First-principles data

With PET-OMat-S (machine-learned potential), we obtain for Cd2WGeO6 in R3 a volume of 14.2 Å³/atom.
Calculations on Sc5GaN6 in C2/m with DFT (PBEsol) yield a volume of 10.9 Å³/atom.
In the lab, unstrained Al (Fm-3m) shows a volume of 16.60 Å³/atom (diffraction). Calculations on fcc aluminum (-3.6% equibiaxial strain in (110)) with SevenNet-0 (machine-learned potential) yield a volume of 16.2 Å³/atom.
With DFT-LDA, we obtain for PdNiGe2 in P21/m (-0.75% uniaxial strain along [010]) a volume of 14.3 Å³/atom.
As measured, unstrained CoFe (Pm-3m) has a volume of 11.66 Å³/atom (diffraction). With DFT (PBEsol), we obtain for CoFe in Cmmm, orthorhombic (+4.5% [100] uniaxial strain) a volume of 11.1 Å³/atom.
Calculations on ScGa2AlS6 in Cm (at 3 GPa) with PET-OMAD-S (machine-learned potential) yield a volume of 18.7 Å³/atom.
Calculations on Sn3GeTe3Se in R3m, rhombohedral (-1% equibiaxial strain in (0001)) with PET-OMat-S (machine-learned potential) yield a volume of 31.4 Å³/atom.
Measurements on LiAg2Al (Fm-3m) find a volume of 15.74 Å³/atom (diffraction). Calculations on LiAg2Al in Fm-3m, cubic with DFT (PBEsol) yield a volume of 15.2 Å³/atom.